DFT-PBEsol predicts that C2 Hf1 N3 Nb2 Zr2 (No. 44) (+1.6% uniaxial strain parallel to [100]) has a volume of 11.6 Å³ per atom.

In experiments on PbTe (Fm-3m), the volume is 33.36 Å³/atom (120 K, diffraction). DFT-PBE predicts that rocksalt lead(II) telluride has a volume of 35.3 Å³ per atom.